DFT results

When kesterite-type Cu2NiSnSe4 is calculated with PET-OMat-S (machine-learned potential), the mean atomic volume is 22.6 A^3/atom. When ordered InAs0.5Sb0.5 [#156] (+1.5% strain applied along the [0001] axis) is calculated with PBE, the mean atomic volume is 33.0 A^3/atom. We ran Stillinger-Weber (force field) on Cd4S2SeTe [Cm] (+3% uniaxial strain along [010], other dimensions held) and found that its ΔE vs. the undeformed cell is 6.891 meV per atom and its σ (uniaxial, tension positive) is 2.627 GPa. When In3Ga3N4As2 [#156] (+0.75% strain applied along the [0001] axis) is calculated with PET-MAD-S 1.6 (machine-learned potential), the mean atomic volume is 16.9 A^3/atom. When 2H-InAs is calculated with PBE, the mean atomic volume is 29.5 A^3/atom. Measurements on InAs (F-43m) find a volume of 27.79 Å³/atom (diffraction). When ordered Al0.25Ga0.75P [#215] (-1.5% (001) biaxial strain) is calculated with PBE+D3(BJ), the ΔE vs. the undeformed cell is 4.069 meV per atom and the direction-averaged in-plane stress σ_ip (positive for tension) is -2.101 GPa. When BAsO4 [P21] (at 15 GPa) is calculated with LDA, the calculated band-gap energy is 4.10 eV. We ran PBE+D3(BJ) on Ca2GaSn [#38] and found that its density of states within about 0.2 eV of the Fermi energy is 0.319 states/eV per atom and its Fermi-surface average of v_F is 4.401 10⁵ m/s. We ran PBE on a 2D sheet of SbBiSeTe2 and found that its calculated band-gap energy is 0.71 eV. We ran PBE+D3(BJ) on ordered SbTe0.5Se0.5 [#156] (-1% (0001) biaxial strain) and found that its ΔE vs. the undeformed cell is 1.523 meV per atom and its direction-averaged in-plane stress σ_ip (positive for tension) is -0.829 GPa. We ran PBE on GaN [#166] and found that its mass density is 5.629 g/cm³, its mean nearest-neighbour distance is 1.765 Å, its lattice parameter a is 3.193 Å, its lattice constant c is 16.79 Å and its min. NN distance for Ga is 2.010 Å. When GaN (wurtzite, P63mc) is measured, the density is 6.095 g/cm³ (300 K). When In4TeSe2S [P3m1] is calculated with PBE+D3(BJ), the mean atomic volume is 29.8 A^3/atom. When HfWN2 [#164] is calculated with r²SCAN, the electronic DOS g(E_F) is 0.167 states/eV per atom and the Fermi-surface average of v_F is 4.343 10⁵ m/s. When Cd2Bi [#187] is calculated with r²SCAN (remark: doubtful: it includes the strain energy of another functional's geometry), the formation energy per atom is 0.17 eV/atom. When a 2D sheet of CrGeTe3 (in-plane ε_xx = ε_yy = -2.4%) is calculated with LDA (remark: doubtful: the k-mesh, or the interpolation on it, may be too coarse), the net magnetic moment μ is 0.59 Bohr magnetons per atom. We ran PBEsol on B82 Ni2In (under an applied pressure of 4 GPa) and found that its density of states within about 0.2 eV of the Fermi energy is 0.660 states/eV per atom. When PbBi [#12] (+0.8% (001) biaxial strain) is calculated with RPBE, the density of states within about 0.2 eV of the Fermi energy is 0.543 states/eV per atom. We ran PBE+D3(BJ) on Al2AsBi [#156] and found that its B_0 is 54 GPa. We ran PBE on VHfCN [P4/mmm] (remark: doubtful) and found that its largest on-site spin moment is 0.222 μB. We ran HSE06 on ScAlCO [#186] and found that its calculated minimum vertical band gap is 3.515 eV. When GeO2 [#5] is calculated with CHGNet 0.3.0 (machine-learned potential), the mean atomic volume is 19.8 A^3/atom. Experimentally, GeO2 (P42/mnm) has a volume of 9.23 Å³/atom (diffraction). We ran PBE on ordered Cd0.625Mg0.375Te [#8] and found that its ⟨d⟩ from the Mg site to its 4 NNs is 2.821 Å. When Cd6TeS2Se3 [#5] is calculated with PET-OMAD-S (machine-learned potential), the mean atomic volume is 27.8 A^3/atom. When ScInAlN3 [#44] (+2.4% strain applied along the [001] axis) is calculated with revPBE, the calculated minimum vertical band gap is 1.987 eV.